Computed values

Task: estimate the r²SCAN result for TaWRu₃Co₃ [#99].
Answer: unit cell dimension a 3.742 Å, unit-cell edge length c 7.428 Å, calculated density 13.49 g/cm³, average nearest-neighbor distance 2.587 Å, shortest W–neighbor distance in the first coordination shell 2.602 Å and longest W–neighbour distance in the first coordination sphere 2.686 Å

Task: estimate the PBE0@PBE result for a sheet of GaTe (-0.5% biaxial strain in its plane).
Answer: calculated electronic band gap 2.7 eV

Task: estimate the r²SCAN result for LaLuO3 [P3m1].
Answer: calculated min. direct gap 4.847 eV
Measurements on LaLuO3 (Pnma) find an optical gap of 5.6 eV (at an unstated temperature, on a single crystal).

Task: estimate the revTPSS result for Mg2GeO4 [Fd-3m].
Answer: calculated electronic band gap 3.3 eV
When Mg2GeO4 (spinel, Fd-3m) is measured, the optical gap is 5.1 eV (film, spectroscopic ellipsometry).

Task: estimate the MACE-MPA-0 (machine-learned potential) result for Ni4SiGe3 [Pm] (-2.4% biaxial strain in the (100) plane, other dimensions held).
Answer: strain energy 14.69 meV per atom and half-trace of the in-plane stress tensor (compression negative) -7.875 GPa

Task: estimate the HSEsol result for cubic GaN.
Answer: calculated electronic band gap 3.0 eV
In experiments on it, the band gap is 3.3 eV (zincblende, 0 K, direct).

Q: What does PBE give for RuCo₂Ni₂Si₁₀ [#166] (-1% biaxial strain in the (0001) plane)?
A: The V/N is 13 Å3/atom.

Q: What does PBE give for tetragonal zircon BiVO4 [I41/amd] (-1.2% uniaxial strain along [110])?
A: The unit cell dimension a is 7.388 Å, the unit-cell edge length c is 6.486 Å, the calculated density is 6.079 g/cm³, the average nearest-neighbor distance is 1.844 Å, the shortest V–neighbor distance in the first coordination shell is 1.729 Å and the longest V–neighbour distance in the first coordination sphere is 1.729 Å.
In the lab, unstrained BiVO4 (I41/amd) shows a = 7.305, c = 6.463 Å (300 K, synchrotron powder XRD). In the lab, unstrained BiVO4 (dreyerite, I41/amd) shows a density of 6.25 g/cm³ (X-ray).